compound & symmetry & case & theory & remark & result & experimental value \\
\hline
FeAl & Pm-3m & at 2.5 GPa & PBE+D2 & - & density of states within about 0.2 eV of the Fermi level 1.047 states/eV per atom; mean Fermi velocity 3.295 10⁵ m/s; spin polarisation near the Fermi level -73.36 %; largest spin moment on one atom 0.697 μB & FeAl (Pm-3m) at ambient pressure: ordered moment 0 μB (for Fe) \\
TiMoSi4 & F222 & +1.5% uniaxial strain along [001] & DFT-PBE & - & lattice constant a 4.676 Å; lattice constant b 8.238 Å; lattice constant c 8.689 Å; density 5.084 g/cm³; mean distance to the nearest neighbour 2.542 Å; shortest distance from Ti to its first shell of neighbours 2.576 Å & - \\
ordered Ge0.2Si0.8 & Cm & - & HSE06@PBE & - & theoretical smallest direct gap 1.511 eV & - \\
MgCd2ZnO4 & P3m1 & -3% biaxial strain in the (0001) plane & DFT-PBEsol & - & volume 13.5 Å³/atom & - \\
Sc6HgAlC2 & P4/mmm & - & SCAN & - & density of states within about 0.2 eV of the Fermi level 0.584 states/eV per atom & - \\
ordered Sn0.75Ge0.25 & C2/c & - & DFT-PBEsol & - & shortest distance from Ge to its first shell of neighbours 2.677 Å; longest distance from Ge to its first shell of neighbours 3.126 Å & - \\
NiCoO2 & R-3m & - & DFT-PBE & doubtful & density of states within about 0.2 eV of the Fermi level 0.340 states/eV per atom & - \\
LiCuO & Cmme & - & DFT-PBEsol & - & lowest optical phonon at the zone centre (negative if imaginary) -129.9 cm⁻¹ & - \\